DFT results

Al1 As2 Ga2 Sb1 (space group Imm2, orthorhombic) | SevenNet-0 (machine-learned potential) | frequency of the lowest Γ-point optical mode (negative values denote imaginary frequencies): 65.90 cm-1
fcc Cu | GGA-PBEsol | V/N: 11.4 Å³ per atom; vs expt.: volume 11.79 Å³/atom (293 K, diffraction)
(100)-oriented Mo1 N2 W1 surface (space group Pnnm, orthorhombic), 4.9 Å film | GGA-PBEsol | workfunction: 4.60 eV
(101)-oriented Co1 Sn2 surface (space group I4/mcm, tetragonal), 6.1 Å film | GGA-PBEsol | surface energy γ: 0.95 J m-2